Calculations on HfZrCo2Pd2Zn2 in P-4m2 with PBEsol+DMFT yield a largest lasting moment of a d shell in the paramagnet of 0.345 μB, a largest instantaneous moment of a d shell of 1.428 μB and a mass enhancement of the quasiparticles of 1.363.
Calculations on Zn2Pb2SSe2Te in Amm2 with HSE yield a volume of 30.5 Å³/atom.
Calculations on NiVO4 in P2/c (at 3 GPa) with r²SCAN yield a longest distance from O to its first shell of neighbours of 2.006 Å and a change in volume of -1.391 %.
With BEEF-vdW, we obtain for Ta5Cu in P4/mmm a volume of 17.4 Å³/atom.
Calculations on hafnium mononitride in P6_3/mmc with GGA-PBEsol yield a volume of 11.3 Å³/atom. As measured, HfN (Fm-3m) has a volume of 11.53 Å³/atom (diffraction).
Calculations on Hf3Ga2 in P4/mbm with r²SCAN yield a lattice constant a of 7.224 Å, a lattice constant c of 3.661 Å, a density of 11.73 g/cm³ and a mean distance to the nearest neighbour of 2.682 Å.
With GGA-PBEsol, we obtain for CsCl-type iron monosilicide (biaxially strained by +1% in the (111) plane) (remark: doubtful: the k-mesh, or the interpolation on it, may be too coarse) a density of states within about 0.2 eV of the Fermi level of 0.339 states/eV per atom and a mean Fermi velocity of 1.600 10⁵ m/s.
With GGA-PBEsol, we obtain for Ca2Zn4S5Te in P3 an electron effective mass of 0.17 m_e.
With GGA-PBEsol, we obtain for Pb3CdSe2Te2 in R-3m (lattice fixed to that of Pb3ZnSe2Te2) a computed smallest direct gap of 0.696 eV.
Calculations on gadolinium cuprate in I4/mmm with LDA+U yield a magnetic moment of 2.00 μB/atom.
Calculations on RuCo2IrRh2Al6 in Pmm2 with vdW-DF-C09 (remark: doubtful: it includes the strain energy of another functional's geometry) yield a formation energy of -0.84 eV/atom.
With PET-OMat-S (machine-learned potential), we obtain for Sc3SbTe2 in C2/m (C2/m ordered phase) a volume of 25.7 Å³/atom.
Calculations on Ti2CrSi6 in C222 with GGA-PBEsol yield a volume of 13.1 Å³/atom.
With GGA-PBEsol, we obtain for SnGe4Si7 in P3m1 (biaxially strained by -1.5% in the (0001) plane) an energy relative to the unstrained cell of 5.787 meV/atom and a mean in-plane stress, positive in tension of -2.607 GPa.
With PET-OMat-S (machine-learned potential), we obtain for KRuBi2O6 in R3 (biaxially strained by -1.2% in the (0001) plane) a volume of 15.8 Å³/atom.
With r²SCAN, we obtain for LiCuIn2Se4 in I-42m a formation energy of -0.80 eV/atom.
With rSCAN, we obtain for Ti3Te4 in C2/m (at 4.5 GPa) a density of states within about 0.2 eV of the Fermi level of 0.709 states/eV per atom.
Calculations on ScIn2AlN4 in P4/mmm with DFT-LDA yield a computed band gap of 0.78 eV.
With HSE, we obtain for Ba2PbBr3I3 in P3 a density of 5.611 g/cm³, a mean distance to the nearest neighbour of 3.282 Å, a lattice constant a of 8.613 Å and a lattice constant c of 10.16 Å.
Calculations on Cs2NaSmCl6 in Fm-3m with GGA-PBEsol yield a magnetic moment of 0.50 μB/atom.
With DFT-LDA, we obtain for Rb2AgCl in Cmcm a volume of 34.5 Å³/atom.
With GGA-PBEsol, we obtain for Cs2RbFeF6 in I4/m (spin polarisation off) a computed band gap of 0.00 eV.
Calculations on LiVTe2 in P6_3/mmc (lattice fixed to that of LiNbTe2) with GGA-PBEsol yield a mean distance to the nearest neighbour of 2.771 Å and a mean distance from the V site to its 6 nearest neighbours of 2.712 Å.
With PET-OMAD-S (machine-learned potential), we obtain for zinc-blende gallium antimonide ((001)-plane biaxial strain: -2.4%, cell clamped out of plane) an energy relative to the unstrained cell of 11.71 meV/atom and a mean in-plane stress, positive in tension of -2.896 GPa.